We ran GGA-PBEsol on MgIn2S4 (Imma) and found that its formation energy is -0.8 eV atom⁻¹.

When ClO3Rb (R3m) is calculated with revPBE (remark: it relaxed far from the starting structure), the formation energy is -0.6 eV atom⁻¹. As measured, it has a formation enthalpy of -402.9 kJ/mol, or -0.8352 eV/atom (298.15 K, National Bureau of Standards evaluation of thermochemical measurements).

We ran RPBE on cubic AsB and found that its formation energy is 0.0 eV atom⁻¹.

When Tl3VS4 (I-43m) is calculated with OFR2, the formation energy is -0.7 eV atom⁻¹.

When F6K3Y (P21/c) is calculated with GGA-PBE, the formation energy is -3.3 eV atom⁻¹.

When YbAl2 (Fd-3m) is calculated with rVV10, the formation energy is -0.4 eV atom⁻¹.

We ran r²SCAN+rVV10 on BaHgS2 (Pmc21) and found that its formation energy is -1.4 eV atom⁻¹.

We ran GGA-PBE on Cs3Cu2I5 (Pnma) and found that its formation energy is -1.0 eV atom⁻¹.

We ran HSE on Ni2MnGa (Fm-3m) and found that its formation energy is -0.5 eV atom⁻¹. Experimentally, it has a formation enthalpy of -119 kJ/mol (give or take 0.04, by high-temperature direct reaction calorimetry).

When CoSb3 (Im-3) is calculated with PBE+D3, the formation energy is -0.2 eV atom⁻¹. Measurements on CoSb3 (Im-3) find a formation enthalpy of -67 kJ/mol (skutterudite).

We ran HSE06+D3 on chalcopyrite As2CdSi and found that its formation energy is -0.1 eV atom⁻¹. As measured, it has a formation enthalpy of -74.5 kJ/mol.

We ran r²SCAN on B4Be4Na2O11 (P1) and found that its formation energy is -2.7 eV atom⁻¹.